| formula | symmetry | system | theory | result | experiment |
|---|---|---|---|---|---|
| Cu2PbS4Si | Ama2, #40 | - | r2SCAN meta-GGA | formation energy from the elements -0.6 eV/atom | - |
| orthorhombic O5V2 | Pmmn, #59 | - | r2SCAN+D3 | density ρ 3.47 g/cm3; decomposition energy ΔEd (compound minus competing phases) -50 meV atom⁻¹ | density 3.36 g/cm³ (orthorhombic) |
| CrV3O6 | Ia-3 | - | r2SCAN meta-GGA | theoretical VBM–CBM gap 0.3 eV | - |
| ZrTa2S6 | P-31m | - | DFT (PBE) | volume per atom 23 Å³/atom | - |
| Ba2MgP2 | Ibam, #72 | - | DFT (PBE) | volume per atom 30 Å³/atom | - |
| β-MnO2 | - | - | r2SCAN+U | rigidity modulus 119 GPa; E 307 GPa | - |
| Cs2I6Pt | Fm-3m, #225 | start: r²SCAN | GW (G0W0@r2SCAN) | theoretical VBM–CBM gap 1.9 eV | band gap 1.3 eV (powder, experimental gap) |
| GeLa | Cmcm, #63 | - | r2SCAN meta-GGA | formation energy from the elements -0.9 eV/atom | - |
| P4Ti3 | I-43d, #220 | - | r2SCAN meta-GGA | net magnetic moment μ 0.0 Bohr magnetons per atom | - |
| Fe2Na3O6 | P1, #1 | - | r2SCAN meta-GGA | density ρ 3.72 g/cm3; decomposition energy ΔEd (compound minus competing phases) 53 meV atom⁻¹; E_coh 4.25 eV/atom | - |
| Mn2N4P3Th4 | I4/mmm, #139 | - | r2SCAN meta-GGA | formation energy from the elements -1.5 eV/atom | - |
| Na3Li4Ca4Bi5 | I-4 | - | r2SCAN meta-GGA | volume per atom 30 Å³/atom | - |